Computed values

| Formula | Space group | Case | Theory | Remark | Result | experiment |
|---|---|---|---|---|---|---|
| B1 PbS | - | - | a search for surface states (r2SCAN+rVV10) | - | theoretical band gap narrowing due to unoccupied surface states 0.00 eV; theoretical extent of occupied surface states into the band gap 0.00 eV; theoretical energy range of the band gap covered by surface states 0.00 eV | - |
| (110) Pb3SnTe4 surface | P4/mmm, tetragonal | - | r2SCAN+rVV10 | about 1.0 eV more on a face of like energy | CBM depth below vacuum (semi-local functional) 3.67 eV; E_vac − E_VBM (semilocal DFT) 4.18 eV | - |
| PbSnTeSe | R3m, rhombohedral | - | HSEsol | - | theoretical Eg^dir 0.32 eV; theoretical electronic band gap Eg with SOC included 0.00 eV; mass density 7.44 g/cm^3; ΔE vs. competing phases 30 meV/atom | - |
| AlAsO3 | R-3, rhombohedral | - | HSE06+D3 | - | magnetic moment per atom 0.0 μ_B/atom | - |
| YAu2 | I4/mmm | (110) surface | r²SCAN | - | workfunction 3.8 eV | - |
| Hg3In2Te6 | C2, monoclinic | - | r2SCAN+rVV10 | - | enthalpy of formation -0.3 eV atom⁻¹ | - |
| langasite-type Sr3Ga3NbSi2O14 | - | - | HSE06 | - | theoretical electronic band gap 5.3 eV | - |
| Fe3(PO4)2(OH)3 | Pbcn, orthorhombic | - | r2SCAN+U | - | bulk elastic modulus 98 GPa | - |
| (311) Ti6Ga2O surface | Fm-3m, cubic | - | r²SCAN | - | surface energy γ 2.2 J/m² | - |
| MgO | - | - | PBE0 | - | mean atomic volume 9 Å^3/atom | volume = 9.33 Å³/atom (298 K, diffraction) |
| Zr16PtAs15 | Im-3m, cubic | - | r²SCAN | - | mean atomic volume 20 Å^3/atom | - |
| ZnBe2Te3 | Cc, monoclinic | - | r²SCAN | - | clamped-ion permittivity ε∞ computed with the r2SCAN functional 7.23 | - |
| corundum-type Mg4Nb2O9 | - | gold interstitial defect | the study of a defect (r2SCAN, against HSE06's band edges) | - | defect formation energy at mid-gap under the most favorable growth conditions 4.52 eV; gold interstitial defect formation energy relative to the pure element, with the Fermi level at midgap 4.52 eV | - |
| Sc9N5 | Cm, monoclinic | treated as non-magnetic | r²SCAN | - | theoretical electronic band gap 0.0 eV | - |
| ScInO3 | R-3, rhombohedral | carriers: holes | HSE06 | - | hole mass mh along the lowest-mass direction with the HSE06 hybrid functional 2.22 m_0; largest eigenvalue of the HSE06 hole effective mass tensor 2.34 m_0; assured DOS mass md* for holes from HSE06 6.92 m_0; hole Fermi surface complexity factor (HSE06) 8.0; assured hole Fermi surface complexity factor (HSE06) 7.0; smallest HSE06 direct gap between the top two valence bands near the band edge 0.01 eV | - |
| Ba5Y8Zn4O21 | I4/m | - | HSE06 | - | theoretical electronic band gap 4.9 eV | - |
| Zr3BiTe | P4/nmm, tetragonal | - | r2SCAN+rVV10 | - | mass density 7.94 g/cm^3; ΔE vs. competing phases 142 meV/atom; cohesive energy 5.15 eV atom⁻¹; D(EF) 0.64 per eV per atom | - |
| (110) HfNb2Mo surface | Fm-3m, cubic | slab: large | RPBE | - | RPBE-calculated hydrogen adsorption energy ΔE_H* -0.81 eV | - |
| MgBe2Te3 | Cc, monoclinic | - | r²SCAN | - | magnetic moment per atom 0.0 μ_B/atom | - |
| Mg4Ag5Cd | P4/mmm | - | r²SCAN | - | bulk elastic modulus 74 GPa | - |
| (0001) InTaS2 surface | P-6m2, hexagonal | - | r²SCAN | - | surface energy γ 0.3 J/m² | - |
| (010) FeCo6 surface | C2/m, monoclinic | - | r²SCAN | - | workfunction 4.9 eV | - |
| Cu2HgSnTe3Se | Cm | (110) surface | the study of adsorption in HSE06 (starting from r2SCAN+rVV10's structures) | - | Ead of O using HSE06 1.73 eV; Ead of S using HSE06 0.12 eV; E_ads(O) − E_ads(S) (HSE06) 1.612 eV | - |
| (100) NiGeP surface | P2_1/c, monoclinic | treated as non-magnetic | r²SCAN | - | workfunction 4.5 eV | - |